Simulation summary

At the DFT (PBEsol) level, a neutral S vacancy in BaNa2S2 (P-3m1) (30-atom cell, from the pure elements) shows a formation energy of 4.32 eV. According to PBE+D3(BJ), As at the S position (site 2 of 3) in Pt2S3Te (P3m1, #156) (1 in 12) has an electronic density of states near the Fermi level (within about 0.4 eV) of 0.295 states/eV per atom. At the PET-MAD-S 1.6 (machine-learned potential) level, a sheet of GeSb2Se4 (R3m) (1 layer) (remark: doubtful: it includes the strain energy of another functional's geometry) shows an E_form of -0.20 eV per atom. At the DFT (LDA) level, B31 nickel monosilicide (remark: doubtful: it includes the strain energy of another functional's geometry) shows an E_form of -0.59 eV per atom. Experimentally, it has a formation enthalpy of -20.6 kcal/mol (298 K). At the HSE06@PBE level, the (110) surface of AlSb (F-43m) (4.4 Å film) shows a calculated smallest direct gap of 2.195 eV. Experimentally, bulk AlSb (zincblende, F-43m) has a smallest direct gap of 2.3 eV (0 K, at zone centre). According to MACE-MPA-0 (machine-learned potential), neutral Mo on the Nb site (site 1 of 2) in Nb2MoReS8 (Pmm2, #25) (24-atom cell, from the pure elements) (remark: doubtful: it includes the strain energy of another functional's geometry) has a formation energy of 0.53 eV. At the PET-OMAD-S (machine-learned potential) level, a (0 1 0)-oriented Pb5SSe2Te2 surface (R3m, #160) (4.4 Å film) shows a surface energy per unit area of 0.25 J m⁻². At the DFT (PBE) level, φ-AgIn2 (I4/mcm) shows an electronic density of states near the Fermi level (within about 0.4 eV) of 0.420 states/eV per atom. At the hybrid DFT (HSE06) level, a 2D sheet of Al2Ga2Te2SeS (remark: doubtful: it includes the strain energy of another functional's geometry) shows a ΔE_mix vs. isostructural 2D Al4Te2SeS and 2D Ga4Te2SeS of -17.38 meV atom⁻¹. At the HSE06@PBE level, a (1 0 0)-oriented Ga5P2As3 surface (Imm2, #44) (7.9 Å film) shows a calculated smallest direct gap of 1.754 eV. In experiments on bulk GaAs0.6P0.4 (alloy, F-43m), the band gap is 1.91 eV (300 K). According to hybrid DFT (HSE06), a (0 0 1)-oriented lithium gallium oxide surface (I41/amd, #141) (6.4 Å film) has an electron affinity χ of 3.78 eV. According to DFT (PBEsol), the (11-20) surface of NaBiSSe (R3m) (6.1 Å film) has a calculated smallest direct gap of 0.727 eV. At the rev-vdW-DF2 level, Cr at the W position in WMo2 (P-3m1, #164) (25% Cr) shows an electronic density of states near the Fermi level (within about 0.4 eV) of 0.675 states/eV per atom. According to SCAN, a (11-20) film of AlB2 (about 8 Å thick) has a workfunction of 4.89 eV. According to DFT (r2SCAN), the (111) surface of Cs2SnI6 (Fm-3m) (13.3 Å film) has a calculated bandgap of 0.57 eV. At the PET-MAD-S 1.6 (machine-learned potential) level, CuPt-ordered In2PAs shows an atomic volume of 27.0 Å³/atom. According to SevenNet-0 (machine-learned potential), BiScSb2Se2Te4 (Pm) has an atomic volume of 32.4 Å³/atom. According to DFT (r2SCAN), neutral H at an interstitial site in niobium(II) oxide (Pm-3m, #221) (24-atom cell, O-rich) has a formation energy of -0.28 eV. According to PBE+D3, a (11-20)-oriented RbLaO2 surface (R-3m, #166) (3.8 Å film) has an E_vac − E_VBM of 3.32 eV. At the DFT (PBE) level, a (0001)-oriented delta-Ni2Al3 surface (P-3m1, #164) (9.8 Å film) shows a workfunction of 4.12 eV. According to PET-OMat-S (machine-learned potential), the (100) surface of Al2B3N5 (C2) (9.4 Å film) has a surface energy per unit area of 2.15 J m⁻². At the DFT (PBEsol) level, Hf at the Lu position in lutetium mononitride (I4/mmm, #139) (under -0.8% of biaxial strain in the (001) plane, 25% Hf) shows an a of 3.296 angstrom, a length of lattice vector c of 4.619 angstrom, an average distance from the impurity site to the 6 nearest atoms of 2.299 angstrom and a ΔV_atom/V_atom of -2.016 %. According to DFT (LDA), the (11-20) surface of Si2GeSn (P3m1) (4.0 Å film, hydrogen-capped) has a calculated smallest direct gap of 2.603 eV. According to DFT (PBE), alpha-germanium monotelluride has an a of 4.218 angstrom and a length of lattice vector c of 10.87 angstrom. Experiment gives GeTe (R3m) a = 4.156, c = 10.663 Å (rhombohedral). According to DFT (PBE), TiTaCN (R3m) has an electronic density of states near the Fermi level (within about 0.4 eV) of 0.329 states/eV per atom. At the DFT (LDA) level, S at the Br position (6-fold site) in Li6VBr8 (I4/mmm, #139) (1 in 16) shows a total magnetization of the cell of 5 μ_B and a maximum site-projected spin moment of 2.142 μ_B. According to RPBE, a (11-20)-oriented FeNiAs4 surface (R-3m, #166) (4.1 Å film) (remark: doubtful) has a workfunction of 4.60 eV. According to HSE06@PBE, Mg3Al2N4 (C2/c, #15) has a calculated bandgap of 4.14 eV. According to optB88-vdW, a 2D sheet of Sn2RhVTe6 has an electronic density of states near the Fermi level (within about 0.4 eV) of 0.457 states/eV per atom, a DOS spin polarization near EF of 59.52 % and a maximum site-projected spin moment of 1.914 μ_B. According to DFT (LDA), Sn3S5Se (Cm, #8) has a calculated smallest direct gap of 0.901 eV. According to DFT (PBEsol), a (0 0 1)-oriented Ta4InTe4Se4 surface (F-43m, #216) (16.5 Å film) has a workfunction of 4.65 eV. According to rev-vdW-DF2, Sb at the Ge position in CdGe2I6 (P-3m1, #164) (1 in 8) (remark: doubtful: the moment doesn't fit the electron count, so bands are partly filled on this k-mesh) has a total magnetization of the cell of 0.697 μ_B and a maximum site-projected spin moment of 0.183 μ_B.